Task: estimate the AM05 result for NbZrHfVO8 (No. 82).
Answer: largest local spin magnetic moment μ_spin 1.747 Bohr magnetons

Q: What does r2SCAN+rVV10 give for LiSrTiH6 (F-43m)?
A: The largest local spin magnetic moment μ_spin is 0.519 Bohr magnetons.

Q: What does PBE give for a vanadium-for-hafnium substitution in Hf2Li6O7 (No. 15) (1 out of 4) (remark: doubtful)?
A: The largest local spin magnetic moment μ_spin is 0.938 Bohr magnetons.

Task: estimate the r2SCAN+rVV10 result for a 2D sheet of Cr3InO4Cl4 (No. 25) (1-layer).
Answer: largest local spin magnetic moment μ_spin 2.493 Bohr magnetons

Task: estimate the PBE result for a sheet of CrSiTe3 (R-3) (1 layer).
Answer: largest local spin magnetic moment μ_spin 2.835 Bohr magnetons

Task: estimate the PBE result for a zinc-for-gallium substitution in AlGaIn2O6 (No. 146) (1 out of 4).
Answer: largest local spin magnetic moment μ_spin 0.079 Bohr magnetons

Q: What does PBEsol give for Al substituting for Si in CdZnSiO4 (I212121) (1 in 4)?
A: The largest local spin magnetic moment μ_spin is 0.141 Bohr magnetons.

Task: estimate the PBE result for zircon-type gadolinium vanadate.
Answer: largest local spin magnetic moment μ_spin 6.778 Bohr magnetons

Task: estimate the revPBE result for hexagonal perovskite rubidium nickel chloride.
Answer: largest local spin magnetic moment μ_spin 1.447 Bohr magnetons
In experiments on it, the ordered moment is 1.6 μB (for Ni, extrapolated to 0 K).

Q: What does PBEsol give for the (100) surface of perovskite yttrium chromite (11.1 Å thick film) (remark: not the ground state)?
A: The largest local spin magnetic moment μ_spin is 2.213 Bohr magnetons.

Task: estimate the PBE result for nickel orthosilicate (No. 227).
Answer: largest local spin magnetic moment μ_spin 1.608 Bohr magnetons
In the lab, Ni2SiO4 (Pnma) shows an ordered moment of 2.03 μB (for Ni, 2 K, neutron powder diffraction).

Task: estimate the r2SCAN+rVV10 result for a 2D sheet of rhombohedral chromium tribromide (2L).
Answer: largest local spin magnetic moment μ_spin 3.043 Bohr magnetons

Q: What does r2SCAN give for a tin-for-bismuth substitution in BiNbLi2O6 (No. 146) (1 out of 4)?
A: The largest local spin magnetic moment μ_spin is 0.098 Bohr magnetons.

Task: estimate the PBE result for copper chromium disulfide (No. 160).
Answer: largest local spin magnetic moment μ_spin 2.970 Bohr magnetons
In experiments on CuCrS2 (R3m), the ordered moment is 2.37 μB (for Cr, by neutron diffraction).

Task: estimate the PBE result for a nitrogen-for-oxygen substitution in zirconia (No. 68) (1-in-16 doping, with -3.6% equibiaxial strain parallel to (110)) (remark: doubtful).
Answer: largest local spin magnetic moment μ_spin 0.223 Bohr magnetons

Task: estimate the PBE+D3 result for a neutral indium-site vacancy (site 1 of 3) in AlIn3PAs3 (No. 156) (32 atoms per supercell).
Answer: largest local spin magnetic moment μ_spin 0.251 Bohr magnetons

Task: estimate the PBE+U result for NiRbKO2 (No. 63).
Answer: largest local spin magnetic moment μ_spin 1.524 Bohr magnetons

Q: What does PBE give for MnCd4Te5 (No. 82)?
A: The largest local spin magnetic moment μ_spin is 4.060 Bohr magnetons.

Task: estimate the HSE06 result for a sheet of H4MgMnO4 (remark: not the ground state).
Answer: largest local spin magnetic moment μ_spin 4.594 Bohr magnetons

Task: estimate the HSEsol result for the (100) surface of Co2La2O3Se2 (No. 139) (6.0 Å thick film) (remark: not the ground state).
Answer: largest local spin magnetic moment μ_spin 2.320 Bohr magnetons

Q: What does r2SCAN give for a lead-for-aluminum substitution (site 1 of 2) in Al2TiYO6 (No. 146) (25% Pb substitution) (remark: doubtful: the cells may differ in a second way, such as a distortion that only some of them made, so their differences needn't come from the stated change)?
A: The largest local spin magnetic moment μ_spin is 0.224 Bohr magnetons.

Task: estimate the SCAN result for Co2Sr2O5 (No. 123).
Answer: largest local spin magnetic moment μ_spin 2.466 Bohr magnetons
In the lab, SrCoO2.5 (Ima2) shows an ordered moment of 3.12 μB (for Co, give or take 0.13, the larger of two, on the octahedral site, at 10 K, by neutron diffraction, on a powder).

Task: estimate the B3LYP result for a neutral platinum-on-tin antisite (site 2 of 2) in PtSn3Se8 (No. 164) (36 atoms per supercell).
Answer: largest local spin magnetic moment μ_spin 0.000 Bohr magnetons

Task: estimate the PBEsol result for a manganese-for-chromium substitution in cuprous chromite (No. 12) (1 out of 8) (remark: doubtful).
Answer: largest local spin magnetic moment μ_spin 3.556 Bohr magnetons